{"compound": "alpha-PbO2-type tin dioxide", "space_group": "Pbcn, no. 60", "method": "MACE-MPA-0+D3(BJ) (machine-learned potential)", "average volume per atom [A^3/atom]": 12.1, "expt.": "SnO2 (P42/mnm): volume 11.92 Å³/atom (diffraction)"}
{"compound": "trigonal In3AlBa2O8", "space_group": "P3, no. 143", "method": "r2SCAN", "average volume per atom [A^3/atom]": 18.1}
{"compound": "hexagonal Al5Mn", "space_group": "P-62m, no. 189", "system": "(0001) in-plane biaxial strain of +1.5%", "method": "PET-OMat-S (machine-learned potential)", "average volume per atom [A^3/atom]": 14.7}
{"compound": "orthorhombic CuPtCo", "space_group": "Imm2, no. 44", "method": "HSE06", "average volume per atom [A^3/atom]": 13.5}